Computed values

crystal  symmetry  system  method  remark  result  observed
Nb<sub>3</sub>VAu<sub>2</sub>  C2/m, #12  -  HSE06 hybrid DFT  -  electronic density of states near the Fermi level (within about 0.4 eV) 0.519 states/eV per atom  -
C14H4S12  P-1  -  r²SCAN+D3(BJ)  doubtful  electron effective mass m* 2.43 mₑ  -
Na<sub>2</sub>InGaTe<sub>4</sub>  Amm2, #38  -  r2SCAN meta-GGA  -  ΔE<sub>f</sub> -0.69 eV/atom  -
BiSCl  Pnma  on the lattice of BiSBr  r²SCAN+D4  -  hole eff. mass (directional harmonic avg.) 1.004 mₑ  -
C<sub>7</sub>H<sub>16</sub>F<sub>3</sub>NO<sub>3</sub>S  P-1, #2  at 2 GPa  rVV10  -  atomic volume 8.3 Å^3/atom  C7H16F3NO3S (P-1) at ambient pressure: volume 10.01 Å³/atom (173 K, diffraction)
Ag<sub>3</sub>AsO<sub>4</sub>  P-43n, #218  -  r2SCAN meta-GGA  doubtful: the gap is so narrow that the bands may be crossed or inverted  calculated lowest direct bandgap 0.167 eV  band gap 1.6 eV (powder)
V<sub>4</sub>Cd<sub>5</sub>O<sub>12</sub>  C2/c, #15  -  r2SCAN meta-GGA  doubtful: the gap is so narrow that the bands may be crossed or inverted  calculated band-gap energy 0.14 eV  -
ScAl<sub>2</sub>GeNO  R-3m, #166  -  DFT-LDA  -  electronic density of states near the Fermi level (within about 0.4 eV) 0.483 states/eV per atom  -